Relaxed structures from a DFT study of InP (F-43m) with Zr on 3.12% of the In sites (6.1×10²⁰ cm⁻³); periodic array of neutral dopants, at the undoped r2SCAN+rVV10 lattice

They can include metastable forms, forms that only their symmetry keeps from distorting, and reference structures, such as a clean host or a free molecule. Many lattices were held, and may come from another functional.

A doped cell (31 In, 32 P and 1 Zr atoms, net moment 0.9 μB), relaxed in r2SCAN on the undoped crystal's lattice:
64
Lattice="11.7714 0 0 0 11.7714 0 0 0 11.7714" pbc="T T T"
Zr 0 0 0
In 5.886 0 0
In 2.95 2.945 -0.001
In 8.822 2.945 0.001
In 0 5.886 0
In 5.886 5.886 0
In 2.95 8.827 0.001
In 8.822 8.827 -0.001
P 1.477 1.46 1.477
P 7.354 1.471 1.474
P 4.415 4.415 1.473
P 10.303 4.41 1.469
P 1.469 7.361 1.469
P 7.357 7.356 1.473
P 4.417 10.3 1.474
P 10.294 10.312 1.477
In -0.001 2.945 2.95
In 5.89 2.946 2.943
In 2.939 5.887 2.939
In 8.833 5.885 2.939
In 0.001 8.827 2.95
In 5.882 8.826 2.943
In 2.96 0.005 2.96
In 8.811 11.766 2.96
P 4.424 1.481 4.424
P 10.297 1.471 4.417
P 1.473 4.415 4.415
P 7.359 4.419 4.412
P 4.412 7.352 4.412
P 10.299 7.356 4.415
P 1.474 10.3 4.417
P 7.347 10.291 4.424
In 0 0 5.886
In 5.886 0 5.886
In 2.943 2.946 5.89
In 8.828 2.946 5.882
In 0 5.886 5.886
In 5.886 5.886 5.886
In 2.943 8.826 5.882
In 8.828 8.826 5.89
P 7.347 1.481 7.347
P 4.424 10.291 7.347
P 1.474 1.471 7.354
P 4.412 4.419 7.359
P 10.299 4.415 7.357
P 1.473 7.356 7.357
P 7.359 7.352 7.359
P 10.297 10.3 7.354
In 8.811 0.005 8.811
In 0.001 2.945 8.822
In 5.882 2.946 8.828
In 2.939 5.885 8.833
In 8.833 5.887 8.833
In -0.001 8.827 8.822
In 5.89 8.826 8.828
In 2.96 11.766 8.811
P 4.417 1.471 10.297
P 10.294 1.46 10.294
P 1.469 4.41 10.303
P 7.357 4.415 10.299
P 4.415 7.356 10.299
P 10.303 7.361 10.303
P 1.477 10.312 10.294
P 7.354 10.3 10.297
